When TiTaSiGe in Pmmm (uniaxially strained by +1% along [100]) is calculated with DFT-PBE, the V/N is 16.0 Å³/atom.
We ran SevenNet-l3i5 (machine-learned potential) on Nb2AlN3 in P-6m2 and found that its V/N is 10.4 Å³/atom.
We ran DFT-r2SCAN on hexagonal Laves phase ScRu2 (+2.25% equibiaxial strain in (10-10)) and found that its V/N is 16.5 Å³/atom.
When NiPt in Pm-3m is calculated with EAM (force field), the V/N is 12.3 Å³/atom.
When IrPtSi2 in Pmm2 is calculated with DFT-r2SCAN, the V/N is 14.2 Å³/atom.
When YScN2 in Cm is calculated with DFT-PBEsol, the V/N is 12.8 Å³/atom.
When ZnSiN2 in R3m is calculated with PET-OMAD-S+D3(BJ) (machine-learned potential), the V/N is 10.3 Å³/atom.
When Ga3Al in I4/mmm (at 16 GPa) is calculated with DFT (LDA), the V/N is 14.3 Å³/atom.
We ran DFT-PBE on RuW7 in Im-3m (uniaxially strained by +1.6% along [111]) and found that its V/N is 16.0 Å³/atom.
When IrCu2 in I4/mmm is calculated with CHGNet 0.3.0 (machine-learned potential), the V/N is 13.1 Å³/atom.
We ran MACE-MPA-0 (machine-learned potential) on Zr3TiSe8 in Pmm2 (remark: doubtful: it relaxed to a cell whose proportions differ from the given one's by over 8%) and found that its V/N is 30.8 Å³/atom.
When InGa5P6 in Cm is calculated with GFN1-xTB (tight binding), the V/N is 22.9 Å³/atom.
We ran DFT-PBEsol on Co in Fd-3m and found that its V/N is 11.1 Å³/atom. Measurements on Co (Fm-3m) find a volume of 11.13 Å³/atom (diffraction).
We ran PET-OMAD-S (machine-learned potential) on B2 AlPd in Pm-3m (uniaxially strained by -0.8% along [110]) and found that its V/N is 14.0 Å³/atom.
We ran PBE+D3(BJ) on MgHgS10 in C2/m and found that its V/N is 22.0 Å³/atom.
When stannite-type CuZn2InSe4 (at 1.5 GPa) is calculated with DFT-PBE, the V/N is 23.9 Å³/atom.